DFT results

orthorhombic sodium metaborate in Cmc2_1, no. 36, -1.5% strain applied along the [010] axis
functional: HSE
volume: 13.2 A^3/atom
observed: unstrained NaBO2 (R-3c): volume 11.08 Å³/atom (diffraction)